DFT (LDA) run on antiperovskite HgMn3N [Pm-3m, no. 221] (remark: not the ground state) finished: calculated band gap = 0.00 eV
DD-r²SCANH run on skippenite (Bi2Se2Te) [R-3m], +2.4% shear strain between [1-100] and [11-20] finished: calculated band gap = 1.18 eV; vs lab value: unstrained Bi2Se2Te (alloy, R-3m): band gap 0.25 eV (ARPES at 10-80 K)
DFT-HSE06 run on LaNbO4 [P2/c] finished: calculated band gap = 4.94 eV; vs lab value: LaNbO4 (monoclinic fergusonite, C2/c): band gap 4.35 eV (powder, UV-vis diffuse reflectance)
HSEsol run on PbSnNb10 [C2/m, no. 12], -2.25% [100] uniaxial strain, lateral dimensions fixed finished: calculated band gap = 0.00 eV
DFT-PBEsol run on MoTi5 [Cmmm, no. 65] finished: calculated band gap = 0.00 eV
rVV10 run on V2MnS6 [C2/m, no. 12] finished: calculated band gap = 0.00 eV
TASK run on ScAgGeO4 [I-4, no. 82], constrained to the AgAlGeO4 lattice finished: calculated band gap = 3.11 eV
DFT (LDA) run on Zn2CdRbCsO4 [Cm, no. 8] finished: calculated band gap = 1.11 eV
optB88-vdW run on NaScSe2 [R3m, no. 160] finished: calculated band gap = 1.40 eV
DFT-HSE06 run on Zn5S4Te [I-4] finished: calculated band gap = 2.96 eV
DFT-HSE06 run on Ag2Ni3Mg [P-3m1, no. 164] finished: calculated band gap = 0.00 eV
WC run on SnCuPdSc [F-43m, no. 216] finished: calculated band gap = 0.00 eV
rSCAN run on aluminium arsenide [P42/mnm, no. 136], -3.6% [110] uniaxial strain, lateral dimensions fixed finished: calculated band gap = 1.57 eV; vs lab value: unstrained AlAs (F-43m): band gap 2.17 eV (298 K)
DFT (LDA) run on K4H2SeSI2 [Pm, no. 6] finished: calculated band gap = 3.21 eV
DFT-HSE06 run on ordered Cu2ZnSiSe2.5S1.5 [P1, no. 1], shear strain of +6.75% between the [001] and [100] directions finished: calculated band gap = 2.05 eV
WC run on Zn5CdS4Se2 [P3m1, no. 156] finished: calculated band gap = 0.86 eV